HSEsol predicts that Cs2NaZnF6 (space group Fm-3m) (at 4 GPa) (remark: doubtful: the average over energy may be far from the value at the Fermi level itself, and can even change the other way) has a D(E) averaged from about 0.2 eV below to about 0.2 eV above EF of 0.810 states/eV per atom.
rVV10 predicts that BClBrI (space group P2_1/m) (at 2 GPa) has a lowest optical phonon frequency at Γ (imaginary shown as negative) of 35.44 cm⁻¹.
v2-sregTM predicts that Co4HfNbSi4 (space group Cmmm) (+2.4% uniaxial strain along [100], other dimensions held) has a D(E) averaged from about 0.2 eV below to about 0.2 eV above EF of 0.484 states/eV per atom.
DFT-PBEsol gives Pt2Zn5Au (space group I4/mmm) a polycrystalline P-wave velocity of 3.895 km/s, an aggregate shear-wave velocity VS of 1.737 km/s and an elastic Debye temperature θD of 239.8 K.
RPA@r2SCAN gives ZrC2 (space group P6/mmm) a formation energy from the elements of 0.68 eV/atom.
DFT (r2SCAN) predicts that SrInAlGe2 (space group P3m1) has a formation energy from the elements of -0.42 eV/atom.
SCAN predicts that HfZrSe3Te (space group P3m1) (-1.5% uniaxial strain along [1-100]) has a D(E) averaged from about 0.2 eV below to about 0.2 eV above EF of 0.165 states/eV per atom.
DFT-PBEsol gives LaErIr2Al (space group C2) a volume per atom of 20.6 Å³/atom.
hybrid DFT (HSE06) gives CdMg2ZnSeTe3 (space group Amm2) a CBM effective mass of 0.18 m₀.
DFT (r2SCAN) gives AgGaO2 (space group I-42d) (+1.2% uniaxial strain along [110]) a calculated minimum direct band gap of 0.597 eV. As measured, unstrained AgGaO2 (Pna21) has a band gap of 2.19 eV (powder).
SCAN+rVV10 predicts that K2SnZn2Te4 (space group C2/m) (remark: doubtful: it includes the strain energy of another functional's geometry) has a formation energy from the elements of -0.65 eV/atom.
DFT (LDA) gives K2HgPbO4 (space group P2/m) (remark: doubtful: it includes the strain energy of another functional's geometry) a formation energy from the elements of -1.30 eV/atom.